TaNb2AuC2S (R3m, rhombohedral)
functional: DFT (PBEsol)
rigidity modulus: 87 GPa
modulus of elasticity: 229 GPa

(NH4)2Cd(NH3)2(C2O4)Cl2 (P-1, triclinic)
functional: derived from HSE06, and from the study of self-trapping (r2SCAN+rVV10, with the carrier's self-interaction removed)
calculated energy gap minus the level depth of the self-trapped hole polaron: 1.39 eV

HfCoSi (hafnium cobalt silicide) (Pnma, orthorhombic)
functional: r2SCAN, from the Fermi surface
mean plasma frequency: 1.85 eV

intermetallic FeCo2Zn(210) surface (Fm-3m, cubic)
functional: r2SCAN meta-GGA
WF: 4.35 eV

SiSe2 (I-42d, tetragonal)
functional: r2SCAN meta-GGA
volume per atom: 52.5 Å³/atom
experiment: SiSe2 (Ibam): volume = 28.28 Å³/atom (diffraction)

La4Y2Cu3P3O6 (Cmc2_1, orthorhombic)
functional: r2SCAN meta-GGA
bulk modulus K: 117 GPa

Ni4O3 (nickel oxide) (P2/m, monoclinic)
functional: r2SCAN meta-GGA
bulk modulus K: 186 GPa

Ti2CO (P4/mmm, tetragonal)
functional: r2SCAN meta-GGA
rigidity modulus: 174 GPa
modulus of elasticity: 426 GPa